crystal & space group & system & method & remark & result & expt. \\
\hline
CsRb2AsO4 & I-42m & - & hybrid DFT (HSE06) & - & average volume per atom 22.4 Å³/atom & - \\
NbSe2Cl2 & - & two-dimensional structure, +2% uniaxial strain in its plane, at right angles to a shortest lattice vector & hybrid DFT (HSE06) & - & electron affinity (EA) 3.79 eV & - \\
Ba4N2HCl & #166 & - & DFT (r2SCAN) & - & theoretical density 4.932 g/cm^3; ⟨dNN⟩ 2.873 Å; cell length a 4.055 Å; unit cell dimension c 43.54 Å; average distance from the Ba site to its first coordination shell 2.860 Å & - \\
ordered Li0.5Na0.5AlSe2 & #121 & on the lattice of LiAgAl2Se4 & DFT (PBEsol) & - & electron band mass 0.22 m₀ & - \\
NbCu2CoAl2 & #51 & -1% uniaxial strain along [010] & DFT (r2SCAN) & - & first-shell Cu bond distance (max.) 3.090 Å; average Poisson strain 0.396 % & - \\
Ga3AsTe3 & #160 & - & DFT (PBEsol) & - & lowest ω_opt(Γ) (< 0 if imaginary) -65.46 cm-1 & - \\
Ga3B5N5P3 & P3m1 & - & r2SCAN+D4 & - & mean density of states in a window of roughly ±0.4 eV centred on EF 0.264 states/eV per atom & - \\
face-centered cubic nickel & - & +1.5% uniaxial strain along [111], other dimensions held & OFR2 & - & mean density of states in a window of roughly ±0.2 eV centred on EF 1.495 states/eV per atom; ⟨vF⟩ 3.006 10⁵ m/s; spin polarization near the Fermi level -78.33 %; maximum atom-resolved spin moment 0.684 Bohr magnetons; energy difference ΔE with respect to the unstrained lattice 2.872 meV atom⁻¹; uniaxial stress σ (positive in tension) 5.998 GPa & unstrained Ni (fcc, Fm-3m): ordered moment = 0.6 μB (for Ni, 0 K, neutron diffraction) \\
Ta3GaC2 & P63/mmc & - & revTPSS & - & mean density of states in a window of roughly ±0.4 eV centred on EF 0.217 states/eV per atom & - \\
FeRh4AgGa2 & #123 & - & DFT (PBEsol) & - & average volume per atom 13.7 Å³/atom & - \\
RuNi2Cu3 & Pm & - & DFT (PBEsol) & - & average volume per atom 11.4 Å³/atom & - \\
La4VP2Se & #10 & - & DFT (r2SCAN) & not the ground state & average volume per atom 28.9 Å³/atom & - \\
Zr2TiZn3 & P4/mmm & - & DFT (PBEsol) & - & formation enthalpy -0.27 eV per atom & - \\
AlIn2Se3 & #1 & +3.6% uniaxial strain along [010], other dimensions held & SevenNet-0+D3(BJ) (machine-learned potential) & - & energy difference ΔE with respect to the unstrained lattice 7.730 meV atom⁻¹; uniaxial stress σ (positive in tension) 2.357 GPa & - \\
C3H12AlN & #160 & at 3 GPa & SCAN+rVV10 & - & average volume per atom 7.7 Å³/atom & - \\
AgPbSeF & P4/nmm & - & optB88-vdW & - & formation enthalpy -1.16 eV per atom & - \\
Y2PdMn3Sn4 & P-4m2 & - & PET-OMat-S (machine-learned potential) & without LO-TO splitting & top zone-centre optical mode 246 cm-1 & - \\
Pb3Sn2SSe4 & #160 & -4.5% biaxial strain in the (0001) plane & SCAN & - & calculated Eg 0.00 eV & - \\
FeNb2S6 & #9 & - & DFT (LDA) & doubtful: it includes the strain energy of another functional's geometry & formation enthalpy -1.02 eV per atom & - \\
BaAsP2 & P-1 & - & PET-OMAD-S (machine-learned potential) & - & VRH shear modulus G 23.94 GPa; Hill-averaged Young's modulus 60.54 GPa; polycrystalline Poisson's ratio ν (Hill average) 0.265; longitudinal sound speed in the polycrystalline material 4.052 km/s; polycrystalline transverse sound velocity 2.293 km/s; θD^el 259.6 K & - \\
cobalt(II) iodide & - & two-dimensional structure, on the lattice of CdI2 & DFT (r2SCAN) & - & magnetic moment per atom 1.00 μB per atom & - \\
C28H14Cl2N4 & #2 & +1.5% biaxial strain in the (001) plane & r2SCAN+D3(BJ) & - & energy difference ΔE with respect to the unstrained lattice 0.258 meV atom⁻¹; mean biaxial stress (tension positive) 0.248 GPa & - \\
6R-tantalum diselenide & #160 & - & optB86b-vdW & - & calculated Eg 0.00 eV & TaSe2 (P63/mmc): band gap = 0 eV (a metal, no gap) \\
LaHfNO2 & Pmma & - & DFT (PBEsol) & - & hole effective mass (harmonic mean over directions) 0.580 m₀ & - \\